compound & space group & system & measured & method & remark & result \\
\hline
calcite-type CoCO$_3$ & - & - & bulk modulus 125 GPa & PBE0 & - & bulk modulus 129 GPa \\
H$_3$PO$_4$ & No. 14 & - & volume 9.12 Å³/atom (295 K, diffraction) & optB88-vdW & - & volume per atom 9.8 Å³/atom \\
ErPt$_3$ & No. 221 & - & volume 16.63 Å³/atom (diffraction) & LAK & - & volume per atom 17.6 Å³/atom \\
AgBiP2S6 & P-1 & - & band gap 1.7 eV (powder, 295 K, diffuse reflectance) & OFR2 & - & computed energy gap 1.20 eV \\
monoclinic TaNi$_3$ & - & - & TaNi3 (Pmmn): volume 12.34 Å³/atom (diffraction) & MS2 & - & volume per atom 11.8 Å³/atom \\
CdI2-type HfTe$_2$ & - & - & a = 3.949, c = 6.651 Å (octahedral, metal-rich sample) & rev-vdW-DF2 & - & unit cell dimension a 3.932 angstrom; unit-cell edge length c 6.690 angstrom \\
Sn4As3 & R-3m & - & Sn4As3 (R3m): highest zone-centre phonon 178 cm⁻¹ (single crystal, polarized Raman) & r2SCAN+D4 & without LO-TO splitting & highest Γ-point phonon frequency 173 1/cm \\
NaCl-type ThN & - & - & a = 5.159 Å (fcc) & r2SCAN-L & - & unit cell dimension a 5.174 angstrom \\
zinc blende ZnSe & No. 216 & - & formation enthalpy -163 kJ/mol & revTPSS & - & E$_f$ -0.62 eV/atom \\
EuZn$_2$P$_2$ & No. 164 & - & - & optB86b-vdW & - & longitudinal sound speed 4.67 km/s; shear-wave speed 2.68 km/s; Debye characteristic temperature 328 K \\
olivine Tm$_2$ZnS$_4$ & - & on the r2SCAN structure & band gap 3.6 eV (olivine type) & DD-RSH-CAM & 4f levels left out & computed direct band gap 3.90 eV \\
rock-salt SrO & Fm-3m & - & band gap 5.8 eV & BEEF-vdW & - & computed energy gap 3.51 eV \\
Cd3As2 & I41/acd & - & formation enthalpy -38.1 kJ/mol (tetragonal, 298 K) & PET-OMat (a learned potential that was trained on PBE), at its own relaxed structure and not DFT's & - & E$_f$ -0.08 eV/atom \\
Rb$_2$TeI$_6$ & No. 225 & - & - & r2SCANh & - & E$_f$ -0.89 eV/atom \\
Pd$_2$Ga & No. 62 & - & formation enthalpy -193 kJ/mol (give or take 0.021, by high-temperature direct synthesis calorimetry) & r2SCAN+D4 & - & E$_f$ -0.66 eV/atom \\
melilite-type Sr$_2$CdGe$_2$OS$_6$ & - & - & band gap 2.95 eV (optical) & DFT (r2SCAN) & - & computed energy gap 2.90 eV \\